When AuAgO$_{8}$Br$_{2}$ [R3m] (under 3 GPa pressure) is calculated with PBE+D3(BJ), the calculated band gap is 0.80 eV.

We ran LAK on Ti$_{4}$C$_{3}$N [R$\bar{3}$m] and found that its calculated band gap is 0.00 eV.

We ran LAK on PtPd$_{2}$NiGe$_{2}$ [P$\bar{4}$m2] and found that its calculated band gap is 0.00 eV.

As measured, TiZrO4 (alloy, Pbcn) has a band gap of 3.65 eV (diffuse reflectance at room temperature). We ran WC on TiZrO$_{4}$ [P$\bar{4}$m2] and found that its calculated band gap is 2.40 eV.